Calculated properties

| crystal | space group | case | expt. | method | remark | volume [Å³ per atom] |
|---|---|---|---|---|---|---|
| orthorhombic Ge1 Pt2 Sn1 | Pmma | - | - | PET-OMat-S (machine-learned potential) | - | 19.5 |
| L12 TiIr3 | Pm-3m | at 2 gigapascals | TiIr3 (Pm-3m) at ambient pressure: volume 14.21 Å³/atom (diffraction) | HSE06 | - | 14.0 |
| rhombohedral Cs3 F6 Sb1 | R3 | - | - | PBEsol | - | 23.2 |
| trigonal Cd3 S1 Se2 | P3m1 | ε_[0001] = +1.2%, uniaxial | - | PBEsol | - | 27.0 |
| tetragonal Fe5 Ge1 V4 | P4/mmm | - | - | PET-OMat-S (machine-learned potential) | - | 11.9 |
| TiS | P-6m2 | - | TiS (R-3m): volume 14.86 Å³/atom (diffraction) | r²SCAN | - | 14.9 |
| tetragonal Fe1 Ga4 Sc2 Sn2 | I4/mmm | - | - | PBEsol | - | 18.5 |
| tetragonal Ga1 Ni2 Pt1 | I-4m2 | at 2.5 gigapascals | - | PBEsol | - | 12.2 |
| rhombohedral B2 Ba1 Ga2 S7 | R32 | - | - | PBEsol | - | 27.6 |
| Sc2Ti2Ir3 | R-3m | +3% uniaxial strain along [1-100] | - | PBEsol | - | 17.3 |
| tetragonal Cu5 Pt1 | P4/mmm | - | - | r²SCAN+SOC | - | 12.2 |
| monoclinic Ca1 F6 Te1 | C2/m | - | - | r²SCAN | doubtful: two programs disagree under PBEsol | 19.0 |
| monoclinic Pt2 Si1 Sn1 | P21/m | - | - | r²SCAN | - | 18.0 |
| monoclinic Hf1 O4 Pt1 | C2/m | - | - | rev-vdW-DF2 | - | 12.2 |
| NiAs-type ScTe | - | ε_[11-20] = -2.4%, uniaxial | - | PBEsol | - | 24.4 |
| orthorhombic Co2 Hf3 Pd2 Si5 | Pmm2 | - | - | BEEF-vdW | - | 16.7 |
| orthorhombic O2 S1 | Aea2 | at 1 gigapascals | O2 S1 (Aea2) at ambient pressure: volume 18.45 Å³/atom (143 K, diffraction) | rev-vdW-DF2 | - | 16.0 |
| tetragonal Al3 Ni4 | I4/mmm | - | - | MACE-MPA-0 (machine-learned potential) | - | 12.2 |
| HfScIr2 | P42/mmc | - | - | PBEsol | - | 16.8 |
| Ge2C3 | Imma | - | - | GFN1-xTB (tight binding) | - | 12.9 |
| TaTiMn4B2 | Amm2 | +0.8% uniaxial strain along [100] | - | PBEsol | - | 10.6 |
| monoclinic Ir2 Nb1 | C2/m | - | - | HISS | - | 15.0 |
| hexagonal Al1 Ga2 N2 P1 | P63mc | ε_[1-100] = -3%, uniaxial | - | r²SCAN+rVV10 | - | 13.7 |
| monoclinic Al3 Au7 | C2/m | - | - | PBEsol | - | 16.5 |